SnSi$_2$Ge$_3$ in I$\bar{4}$m2, tetragonal, biaxial ε$_∥$ = +3%, (001) plane by r²SCAN → min. optical phonon freq. at Γ (imag. as negative) 70.88 cm⁻¹
Cs2HfS3 in P21/m, -0.75% uniaxial strain along [001] by GGA-PBEsol → volume 28 Å³ per atom
Nb$_3$VC$_3$Si in P3m1, trigonal, uniaxially strained by -1% along [1$\bar{1}$00] by GGA-PBE → near-Fermi-level density of states (DOS, window half-width ≈ 0.4 eV) 0.504 states/eV per atom, E$_{strain}$ 1.136 meV atom⁻¹, uniaxial stress (+ tensile, − compressive) -2.915 GPa
bismuth scandate in R3c, rhombohedral, biaxial ε$_∥$ = -1%, (0001) plane by GGA-PBEsol → E$_{strain}$ 2.420 meV atom⁻¹, half-trace of the in-plane stress tensor (compression negative) -2.908 GPa
thallium arsenic selenide in R3m, rhombohedral by WC → volume 28 Å³ per atom [experiment: volume = 28.50 Å³/atom (diffraction)]
InBN2 in P3m1 by GGA-PBE → min. optical phonon freq. at Γ (imag. as negative) 137.1 cm⁻¹
NaBaZrBiO6 in F-43m by GGA-PBEsol → lattice parameter a 8.311 angstrom, theoretical density 6.439 g cm⁻³, mean NN distance 2.244 angstrom, distance from oxygen to the closest atom in its first coordination shell 2.067 angstrom, largest O–ligand distance in the first coordination shell 2.088 angstrom
Pd-Au compound PdAu$_3$ in I4/mmm, tetragonal, uniaxially strained by +0.75% along [001] by EAM (force field) → volume 16 Å³ per atom